First-principles data

formula, space group, system, experiment, theory, remark, result
In2PAs, P3m1, "-1.5% uniaxial strain along [0001], other dimensions held", -, HSE06@PBE, -, "theoretical direct gap Eg,dir 0.920 eV"
HfO2, P42/nmc, -3% biaxial strain in the (110) plane, "unstrained HfO2 (monoclinic, P21/c): smallest direct gap 5.61 eV (powder, 300 K, diffuse reflectance)", PW91, -, "theoretical direct gap Eg,dir 4.490 eV"
BaO6PbZr2, No. 6, -, -, DFT (PBE), -, direction-averaged hole mass mh (harmonic mean) 0.699 m_0
NbRu4TaTi2, No. 123, -2% uniaxial strain along [110], -, PET-OMAD-S (machine-learned potential), -, strain-induced change in total energy 3.618 meV per atom; stress along the uniaxial loading direction (positive for tension) -4.093 GPa
GeMg6SiSn, No. 44, +1.6% biaxial strain in the (010) plane, -, HSEsol, "doubtful: the step to a band edge, which was taken from another method's bands, may not hold here", theoretical energy band gap 0.32 eV
LaSr4, No. 166, -, -, DFT (PBEsol), -, electronic density of states near the Fermi level (within about 0.2 eV) 1.463 states/eV per atom
CrO13Pb4V3, No. 160, -, -, PBE+U, -, ΔHf -2.04 eV atom⁻¹
Al3Ga2InN6, No. 156, -1.6% biaxial strain in the (10-10) plane, -, PET-OMat-S+D3(BJ) (machine-learned potential), -, strain-induced change in total energy 6.827 meV per atom; mean in-plane normal stress in the tension-positive convention -5.995 GPa
FH7Mg4, No. 38, -1.5% uniaxial strain along [010], -, DFT (PBEsol), -, "lowest Γ-point phonon frequency excluding acoustic modes (imaginary reported as negative) 121.3 cm-1; relative permittivity εr (electronic contribution, averaged over directions) 3.663; isotropically averaged refractive index n(λ → ∞) 1.914"
AgCo, No. 65, -, -, DFT (PBEsol), -, volume per atom 13.7 A^3/atom
4H-CSi, No. 186, started as P63mc, "C33 553 GPa (4H, 300 K), C44 169 GPa (hexagonal (4H, 6H), single crystal, one value given for both 4H and 6H)", GFN1-xTB (tight binding), -, C33 454.9 GPa; C44 113.9 GPa
NiAs-type SnCu, P63/mmc, -, -, PET-OMat-S (machine-learned potential), -, ΔHf -0.02 eV atom⁻¹
LaO3Y, No. 156, -0.75% uniaxial strain along [0001], -, PET-OMAD-S+D3(BJ) (machine-learned potential), without LO-TO splitting, top zone-centre optical mode 464 cm-1
NiPtAsI, P3m1, at 8 GPa, -, DFT (PBE), -, relative volume change -8.968 %
Si4TaV2W, No. 47, at 4 GPa, -, rSCAN, -, electronic density of states near the Fermi level (within about 0.2 eV) 0.578 states/eV per atom
BrCl4Li5, No. 139, at 12 GPa, -, PET-OMAD-S (machine-learned potential), -, volume per atom 13.7 A^3/atom
GeSi, No. 164, +3% biaxial strain in the (0001) plane, -, DFT (PBE), -, cell parameter a 4.070 Å; lattice parameter c 19.43 Å; mass density 3.600 g cm⁻³; nearest-neighbor distance averaged over all atoms 2.451 Å; minimum first-shell coordination distance d_min of Si 2.444 Å; longest Si bond length in the first coordination shell 2.478 Å
CdS2SeZn2, No. 156, "+2.4% biaxial strain in the (0001) plane, other dimensions held", -, mBJ, -, direction-averaged hole mass mh (harmonic mean) 0.568 m_0
IrCoNiPdSi8, R3m, -, -, PET-OMat-S (machine-learned potential), -, B0 151 GPa
MnO6Sr2Ti, No. 123, -, -, DFT (PBE), not the ground state; doubtful, electronic density of states near the Fermi level (within about 0.2 eV) 0.054 states/eV per atom; spin polarization P close to the Fermi level 99.31 %
HfO4Zr, No. 4, -, -, DFT (PBE), -, ΔHf -3.51 eV atom⁻¹
CoPtSi4, R-3m, -, -, DFT-LDA, doubtful: it includes the strain energy of another functional's geometry, ΔHf -0.55 eV atom⁻¹
BiCsO2, No. 15, -, -, HSE06@PBE, -, "theoretical direct gap Eg,dir 3.438 eV"
Ga2NP, No. 156, -1.5% biaxial strain in the (0001) plane, -, r2SCAN meta-GGA, -, electronic density of states near the Fermi level (within about 0.2 eV) 0.073 states/eV per atom